DFT results

orthorhombic Cs3Cu2I5 (Pnma) | DFT (PBEsol) | formation energy from the elements: -0.99 eV per atom
rock-salt BaTe (Fm-3m) | r2SCAN meta-GGA | cohesion energy: 4.27 eV per atom [experiment: cohesive energy 707 kJ/mol (heats of formation)]
inverse spinel CoGa2O4 (Imma) | DFT (PBEsol) | formation energy from the elements: -1.56 eV per atom
CuNb3O8 (P21/c) | HSE06+D3 | theoretical bandgap: 1.97 eV [experiment: band gap 1.3 eV (300 K)]
orthorhombic CsLu7Se11 (Cmce) | r2SCAN meta-GGA | formation energy from the elements: -2.08 eV per atom
K3Cr2P3S12 (P21/c), on the r2SCAN+rVV10 structure | HSE06 hybrid DFT | theoretical direct band gap: 3.10 eV
Sr2PbO4-type Cd2SnO4 | vdW-DF2 | mean atomic volume: 14.0 Å³ per atom [experiment: volume 12.51 Å³/atom (diffraction)]
alpha-MnMoO4 (C2/m) | PET-OMATPES (a learned potential that was trained on r2SCAN), at its own relaxed structure and not DFT's | mean atomic volume: 14.0 Å³ per atom [experiment: volume 14.23 Å³/atom (diffraction)]
triclinic FeGe(OH)6 (P1) | PBE0 (remark: in the model cell's axes, which needn't be the real crystal's) | single-crystal elastic constant C11: 155 GPa | single-crystal elastic constant C12: 36.5 GPa | single-crystal elastic constant C13: 39.6 GPa | single-crystal elastic constant C33: 169 GPa | single-crystal elastic constant C44: 40.0 GPa | single-crystal elastic constant C66: 42.9 GPa
rhombohedral In(OH)3 (R-3), geometry optimized with r2SCAN | PBEsol-1/2 | theoretical direct band gap: 5.28 eV [experiment: In(OH)3 (Im-3): band gap 5.17 eV]
smithsonite (ZnCO3) | r2SCAN0 | theoretical direct band gap: 8.14 eV
hexagonal Ti2Ga (P63/mmc) | DFT-LDA | magnetization M: 0.00 μB per atom